Calculated properties

| Crystal | Symmetry | Case | lab value | Functional | Remark | Result |
|---|---|---|---|---|---|---|
| L10 PdPt | P4/mmm, #123 | - | - | r2SCAN | - | electronic DOS in a window of about ±0.2 eV centered on the Fermi energy 1.793 states/eV per atom; Fermi velocity averaged over the Fermi surface 3.345 10⁵ m/s |
| chalcopyrite ZnGeAs₂(110) surface | - | 4.1-Å-thick slab | - | PBEsol | - | ionisation energy 5.4 eV |
| orthorhombic FeTeSe | Pmn2₁, #31 | - | - | PET-OMat-S (machine-learned potential) | - | incompressibility 114 GPa |
| rhombohedral Ca₂NCl(11-20) surface | R-3m, #166 | 5.4-Å-thick slab | - | PBEsol | - | average nearest-neighbor distance 2.405 Å; slab thickness between the outermost nuclei 3.954 Å; minimum nearest-neighbour distance 2.183 Å |
| Pt | Fm-3m | (001) surface, 21.8 Å film | - | PBEsol | - | electronic DOS in a window of about ±0.2 eV centered on the Fermi energy 1.939 states/eV per atom |
| trigonal ZrAsBr | P3m1, #156 | - | - | rSCAN | doubtful: it includes the strain energy of another functional's geometry | formation energy per atom -1.2 eV/atom |
| vacancy-ordered double perovskite Cs₂PtI₆ | - | V_Cs⁰ defect, simulation box of 36 atoms | - | r2SCAN | - | max. atomic spin moment ms 0.029 Bohr magnetons |
| CuPt-ordered InAs₀.₅Sb₀.₅(11-20) surface | - | 6.8-Å-thick slab | InAs0.5Sb0.5 (alloy, zinc blende, F-43m): band gap 0.11 eV (film, 5 K, magneto-infrared transmission) | PBE | - | calculated direct band gap 0.542 eV |
| ZrN | - | (10-10) film, around 8 angstroms thick, outermost zirconium swapped out for tantalum | - | PBE | - | electron work function 3.8 eV |
| rhombohedral ordered Mg₀.₅Zn₀.₅O(11-20) surface | R-3m, #166 | 6.0-Å-thick slab | - | PBEsol | - | ionisation energy 4.9 eV |
| pyrite-type SnO₂(001) surface | Pa-3, #205 | 7.7-Å-thick slab | SnO2 (phase not stated): electron affinity 4.3 eV (conduction band minimum relative to vacuum) | PBEsol | - | conduction band minimum below the vacuum level 6.5 eV |
| rhombohedral ordered Na₀.₅Li₀.₅NbO₃ | R3, #146 | Li_Nb⁰ defect (site 2 of 2), 40-atom host supercell, chemical potentials taken from the elemental phases | - | SevenNet-l3i5+D3(BJ) (machine-learned potential) | - | energy of formation 10.9 eV |
| rhombohedral Y₂LuScO₆ | R3, #146 | - | - | PBE | doubtful | formation energy per atom -3.6 eV/atom |
| Sc₂SeTe₂ | - | sheet | - | PBEsol | doubtful | ionisation energy 5.3 eV |
| tetragonal ordered HfGe₀.₅Si₀.₅O₄ | I-4, #82 | V_Hf⁰ defect (site 2 of 2), 24-atom host supercell, chemical potentials taken from the elemental phases | - | SCAN | doubtful: it includes the strain energy of another functional's geometry | energy of formation 19.5 eV |
| rocksalt PbTe(001) surface | - | 16.1-Å-thick slab | bulk PbTe (rocksalt, Fm-3m): smallest direct gap 0.32 eV (300 K, direct) | WC | - | calculated direct band gap 0.733 eV |
| InSb₃Te₆ | - | Te_Sb⁰ defect (site 1 of 3) in a sheet, simulation box of 20 atoms | - | PBEsol | - | out-of-plane distance between the outermost atoms 7.276 Å; mean radial displacement of the defect's first coordination shell (positive outward) 0.022 Å; largest displacement of a host atom 0.092 Å |
| rhombohedral BaPbS₂(11-20) surface | R-3m, #166 | 4.3-Å-thick slab | - | PBE | - | ionisation energy 4.2 eV |
| tetragonal ordered HgS₀.₈Te₀.₂ | I-4m2, #119 | P_Te defect, 1 of 5 replaced | - | LDA | doubtful: it includes the strain energy of another functional's geometry | ΔE_sub 0.7 eV |
| InGaSe2 | P3m1 | - | - | rev-vdW-DF2 | - | calculated largest spacing between adjacent energy levels near the Fermi level 0.250 eV; calculated HOMO-LUMO gap 0.250 eV |
| trigonal CdZn₂SeTe₂ | P3m1, #156 | - | - | Stillinger-Weber (force field) | - | cell volume per atom 28 Å³ per atom |
| rhombohedral ordered Sn₁.₅Ge₁.₅N₄ | R-3m, #166 | Al_Ge defect (4-fold site), 1 of 6 replaced | - | PBEsol | doubtful | total magnetic moment per cell 0.906 Bohr magnetons |
| rhombohedral ordered Mg₀.₅Hg₀.₂₅Zn₀.₂₅Te | R3m, #160 | - | - | PET-MAD-S 1.6 (machine-learned potential) | - | incompressibility 38 GPa |
| cubic ordered Si₀.₆₂₅Ge₀.₃₇₅ | P-43m, #215 | - | - | PW91 | doubtful: it includes the strain energy of another functional's geometry | mixing enthalpy (reference states: Ge and Si, both in space group Fd-3m) 20.50 meV atom⁻¹ |
| Cd3Mg3S4Se2 | P3m1 | - | - | HSE06 | - | calculated energy band gap 2.7 eV |
| monoclinic ordered Ta₀.₅Nb₀.₅P | Pc, #7 | - | - | WC | doubtful: it includes the strain energy of another functional's geometry | formation energy per atom -1.1 eV/atom |
| monoclinic Sr₂MgB₂S₆ | C2/m, #12 | V_Sr⁰ defect, simulation box of 33 atoms | - | PBEsol | - | mean radial displacement of the defect's first coordination shell (positive outward) 0.143 Å; largest displacement of a host atom 1.057 Å |
| FeB-type HfSi | Pnma | (001) surface, 5.2 Å film | - | PBEsol | - | electronic DOS in a window of about ±0.2 eV centered on the Fermi energy 0.871 states/eV per atom |
| rutile (TiO₂) | - | (100) facet, 11.5-Å-thick slab | TiO2 (rutile, P42/mnm): mean surface energy 2.2 J/m² (anhydrous surface) | SevenNet-0 (machine-learned potential) | - | surface energy γ 0.6 J/m2 |
| tetragonal Ge(001) surface | P4₃2₁2, #96 | H-capped slab of thickness 9.0 Å | - | PBE | - | ionisation energy 5.1 eV |
| Sc2O3 | R-3c | - | Sc2O3 (Ia-3): volume 11.96 Å³/atom (diffraction) | MACE-MPA-0+D3(BJ) (machine-learned potential) | - | cell volume per atom 12 Å³ per atom |
| AgCuAl2 | P2/m | neutral Ag vacancy, 32-atom cell | - | PBEsol+D3(BJ) | - | electronic DOS in a window of about ±0.4 eV centered on the Fermi energy 0.360 states/eV per atom |